First-principles data

Q: What does HSE give for tetragonal yttrium fluoroselenide (YSeF) (space group #129)?
A: The theoretical largest eigenvalue gap in the neighborhood of the Fermi level is 1.869 eV and the theoretical energy gap between occupied and unoccupied states is 1.869 eV.

Experiment gives undoped Zn3V2O8 (Cmce) a band gap of 2.96 eV (powder, UV-vis absorption edge with integrating sphere).
Task: estimate the HSE result for Zr substituting for vanadium in α-zinc orthovanadate (substitution level 1/4) (remark: doubtful: a hybrid seldom loses a moment, so this one has probably kept a false state from its start).
Answer: theoretical largest eigenvalue gap in the neighborhood of the Fermi level 3.856 eV, theoretical energy gap between occupied and unoccupied states 0.000 eV, total spin moment m$_{s}$ of the cell 0.000 Bohr magnetons and largest atomic spin magnetic moment 0.118 Bohr magnetons

Task: estimate the evGW0@r2SCAN result for Hg substituting for Cd in tetragonal Cd1 Mg1 P4 Si2 (space group #82) (substitution level 1/4).
Answer: theoretical largest eigenvalue gap in the neighborhood of the Fermi level 1.998 eV and theoretical energy gap between occupied and unoccupied states 1.998 eV

Q: What does r2SCAN0 give for Sn substituting for Si (site 2 of 2) in monoclinic Mg3 N8 Si3 Y2 (space group #6) (substitution level 1/6)?
A: The theoretical largest eigenvalue gap in the neighborhood of the Fermi level is 3.369 eV and the theoretical energy gap between occupied and unoccupied states is 3.369 eV.

Q: What does HSE give for Lu substituting for La (7-fold site) in orthorhombic Bi1 La3 O7 (space group #63) (substitution level 1/12)?
A: The theoretical largest eigenvalue gap in the neighborhood of the Fermi level is 2.928 eV and the theoretical energy gap between occupied and unoccupied states is 2.928 eV.

Task: estimate the r²SCAN result for Al substituting for In in rhombohedral In1 K1 O2 (space group #166) (substitution level 1/7).
Answer: theoretical largest eigenvalue gap in the neighborhood of the Fermi level 2.965 eV and theoretical energy gap between occupied and unoccupied states 2.965 eV

Q: What does evGW0@r2SCAN give for CaWO4 (space group C2/c)?
A: The theoretical largest eigenvalue gap in the neighborhood of the Fermi level is 6.618 eV and the theoretical energy gap between occupied and unoccupied states is 6.618 eV.

Task: estimate the PBE0@PBE result for tetragonal ordered Hf$_{0.5}$Zr$_{0.5}$O$_{2}$ (space group #88).
Answer: theoretical largest eigenvalue gap in the neighborhood of the Fermi level 6.984 eV and theoretical energy gap between occupied and unoccupied states 6.984 eV

Q: What does r²SCAN give for cubic double perovskite Ba$_{2}$ZnReO$_{6}$ (remark: doubtful: two programs disagree under PBEsol)?
A: The theoretical largest eigenvalue gap in the neighborhood of the Fermi level is 2.097 eV.

Task: estimate the HISS result for a neutral Se-on-S antisite defect (site 2 of 4) in trigonal Mg1 S2 Se2 Zn3 (space group #156) (64 atoms/cell).
Answer: theoretical largest eigenvalue gap in the neighborhood of the Fermi level 2.982 eV and theoretical energy gap between occupied and unoccupied states 2.982 eV

Task: estimate the HSE result for orthorhombic Al1 Ga5 P3 Sb3 (space group #25).
Answer: theoretical largest eigenvalue gap in the neighborhood of the Fermi level 0.969 eV and theoretical energy gap between occupied and unoccupied states 0.969 eV

Q: What does GGA-PBEsol give for Te substituting for Bi in tetragonal Bi1 Ca2 K2 Sb1 (space group #99) (substitution level 1/4) (remark: doubtful: the moment doesn't fit the electron count, so bands are partly filled on this k-mesh)?
A: The theoretical largest eigenvalue gap in the neighborhood of the Fermi level is 1.144 eV and the theoretical energy gap between occupied and unoccupied states is 0.000 eV.

Q: What does GW (G0W0 from r2SCAN) give for P substituting for O (site 3 of 4) in hexagonal YGaO3 (space group P63cm) (1 in 18)?
A: The theoretical largest eigenvalue gap in the neighborhood of the Fermi level is 2.020 eV and the theoretical energy gap between occupied and unoccupied states is 2.020 eV.

Task: estimate the DD-r2SCANH result for Sn substituting for Sb in trigonal Ca2 Ra1 Sb2 (space group #164) (substitution level 1/12) (remark: doubtful).
Answer: theoretical largest eigenvalue gap in the neighborhood of the Fermi level 1.052 eV

Q: What does HSE give for S substituting for O in monoclinic lithium cuprate (Li$_{2}$CuO$_{2}$) (space group #12) (substitution level 1/12) (remark: doubtful)?
A: The theoretical largest eigenvalue gap in the neighborhood of the Fermi level is 2.238 eV.

Task: estimate the r2SCAN+D3(BJ)-ATM result for orthorhombic Be1 H2 O2 (space group #19).
Answer: theoretical largest eigenvalue gap in the neighborhood of the Fermi level 6.271 eV and theoretical energy gap between occupied and unoccupied states 6.271 eV